When RbCaCl3 (rubidium calcium chloride) (space group Pm-3m, #221) is calculated with PET-MAD-S 1.6 (machine-learned potential), the volume is 31 Å³ per atom.
When SrAu3 (space group R-3m, #166) is calculated with GGA-PBEsol, the formation energy is -0.5 eV/atom.
When Ag2ZnSnTe4 (space group I-42m, #121) is calculated with r²SCAN (remark: without LO-TO splitting), the top zone-centre optical mode is 187 cm⁻¹.
We ran HSE06+D3(BJ) on TiMoS4 (space group R3m, #160) (cell parameters taken from ZrMoS4) and found that its calculated bandgap is 0.0 eV.
In experiments on Cd0.5Zn0.5S0.5Se0.5 (wurtzite, P63mc), the band gap is 2.43 eV (film, 300 K, optical transmission). When CdZnSSe (space group P3m1) is calculated with DD-RSH-CAM, the calculated bandgap is 2.8 eV.
We ran r2SCAN0 on MgTiIrAl (space group F-43m, #216) (ε_biax = +2.4% in the (001) plane) and found that its calculated E_g^dir is 2.625 eV.
When Cu2HgSiSe2Te2 (space group Fmm2, #42) is calculated with r²SCAN, the mass density is 6.314 g/cc, the average nearest-neighbor distance is 2.460 angstrom, the length of lattice vector a is 8.437 angstrom, the unit-cell parameter b is 8.489 angstrom, the lattice constant c is 11.29 angstrom and the ⟨d⟩ from the Hg site to its 4 NNs is 2.789 angstrom.
When CoGe2 (cobalt digermanide) (space group Cmce, #64) (ε_biax = +0.75% in the (001) plane) is calculated with PET-OMat-S (machine-learned potential), the volume is 15 Å³ per atom.
When Na2TlBiBr6 (space group R3, #146) is calculated with GGA-PBEsol, the formation energy is -1.2 eV/atom.
When MgIr3 (space group Imm2, #44) is calculated with GGA-PBEsol, the formation energy is -0.2 eV/atom.
We ran r²SCAN on MgAuCu2 (space group I-4m2, #119) and found that its volume is 14 Å³ per atom.
We ran PBEsol+DMFT on MnFe7N2 (space group I4/mmm, #139) (remark: not the ground state) and found that its highest long-lived on-site d-electron moment in the paramagnetic (PM) phase is 2.879 Bohr magnetons and its largest instantaneous d-electron local moment is 3.246 Bohr magnetons.